How well do first-principles methods describe CeNiSn (Pnma)?

Volume
- expt.: 21.77 Å³/atom (diffraction)
- calculated, DFT-PBEsol: 20.33 Å³/atom
- calculated, DFT-r2SCAN: 21.62 Å³/atom
- calculated, DFT-PBE: 21.5 Å³/atom
- calculated, MACE-MPA-0 (machine-learned potential): 21.42 Å³/atom